DFT results

delafossite AgO2Rh [#166]
functional: DFT (PBEsol)
theoretical band-gap energy: 0.4 eV
expt.: optical gap 1.7 eV (the onset of absorption, at an unstated temperature, by diffuse reflectance, on a powder in KBr)

Cs2ZnSn [Cmcm]
functional: HSE06 hybrid DFT
theoretical band-gap energy: 1.0 eV

Tl-Bi compound TlBi2 [#164]
functional: optB86b-vdW
theoretical band-gap energy: 0.0 eV
expt.: TlBi2 (phase not stated): band gap 0 eV (a metal, no gap)

ordered Zr0.875Ti0.125NbO3N [#1]
functional: HSE06 hybrid DFT
theoretical band-gap energy: 3.2 eV

LaCuO3 [R-3c]
functional: r2SCAN+U
theoretical band-gap energy: 0.7 eV

stannite Cu2HgSiTe4 [I-42m]
functional: HSE06 hybrid DFT
theoretical band-gap energy: 0.9 eV

mercury oxide Hg3O [#152]
functional: HSE06 hybrid DFT
theoretical band-gap energy: 0.6 eV

magnesium tungsten oxide MgWO4 [#65]
functional: DD-r2SCANH with spin-orbit coupling
theoretical band-gap energy: 3.5 eV
expt.: MgWO4 (P2/c): band gap 4.95 eV (77 K, excitation threshold of thermally stimulated luminescence)

BaZnSnBi [I4/mmm]
functional: r2SCAN+rVV10
theoretical band-gap energy: 0.0 eV

strontium beryllium iodide SrBeI4 [#88]
functional: HSE06 hybrid DFT
theoretical band-gap energy: 4.1 eV

ordered Cs0.5Rb0.5Bi [#19]
functional: r2SCAN meta-GGA
theoretical band-gap energy: 0.4 eV

BC2F13OS [#1]
functional: HSE06 hybrid DFT
theoretical band-gap energy: 7.6 eV

lithium chromium oxide Li2CrO3 [#12]
functional: r2SCAN+U
theoretical band-gap energy: 0.6 eV

Cl2Ge2MgP2 [#166]
functional: HSE06 hybrid DFT
theoretical band-gap energy: 1.8 eV

As2BaO6 [#193]
functional: HSE06 hybrid DFT
theoretical band-gap energy: 5.5 eV

Ba2ZnTeO6 [R-3m]
functional: HSE06 hybrid DFT
theoretical band-gap energy: 3.9 eV
expt.: band gap 3.52 eV (12-layer polytype, powder, UV-visible absorption)